PBE predicts that lithium nickel oxide in Imma has an energy of formation of -1.3 eV per atom. In experiments on LiNiO2 (R-3m), the formation enthalpy is -593.2 kJ/mol (powder, 298 K, high-temperature oxide melt drop solution calorimetry).
LDA gives WMoSe2Te2 in P-6m2 (remark: doubtful: it includes the strain energy of another functional's geometry) an energy of formation of -0.4 eV per atom.